Computed values

compound & symmetry & case & measured & functional & result \\
\hline
Ta2W2S3Se5 & P3m1 & neutral Se-on-W antisite defect (site 1 of 2), calculated in a cell of 48 atoms & - & r2SCAN+SOC & density of states within about 0.4 eV of the Fermi energy 0.379 states/eV per atom \\
EuMg2Ge2 & Fmmm & - & - & r²SCAN & density of states within about 0.4 eV of the Fermi energy 0.870 states/eV per atom; degree of spin polarisation around EF 74.69 %; maximum site-projected spin moment 6.529 Bohr magnetons \\
hexagonal MnCoGe & P63/mmc & - & ordered moment = 2.4 μB (hexagonal Ni2In-type, for Mn, NMR) & HISS & density of states within about 0.4 eV of the Fermi energy 0.273 states/eV per atom; degree of spin polarisation around EF -26.54 %; maximum site-projected spin moment 4.033 Bohr magnetons \\
Mg4Ni5Sn6 & Cm & neutral vacancy on the Mg sublattice (site 4 of 4), calculated in a cell of 45 atoms & - & r²SCAN & density of states within about 0.4 eV of the Fermi energy 0.478 states/eV per atom \\
SnSi5CGe5 & Cm & neutral vacancy on the Si sublattice (site 4 of 5), calculated in a cell of 36 atoms & - & GFN1-xTB (tight binding) & density of states within about 0.4 eV of the Fermi energy 0.311 states/eV per atom \\
LaYIn6 & P-6m2 & neutral In vacancy (site 1 of 2), 24-atom cell & - & r²SCAN & density of states within about 0.4 eV of the Fermi energy 0.441 states/eV per atom \\
padmaite (PdBiSe) & - & neutral Pd-on-Se antisite defect, calculated in a cell of 24 atoms & - & optB88-vdW & density of states within about 0.4 eV of the Fermi energy 0.418 states/eV per atom \\
Sr2Zn3Al4Si & P-4m2 & neutral H interstitial defect, calculated in a cell of 30 atoms & - & r²SCAN & density of states within about 0.4 eV of the Fermi energy 0.284 states/eV per atom \\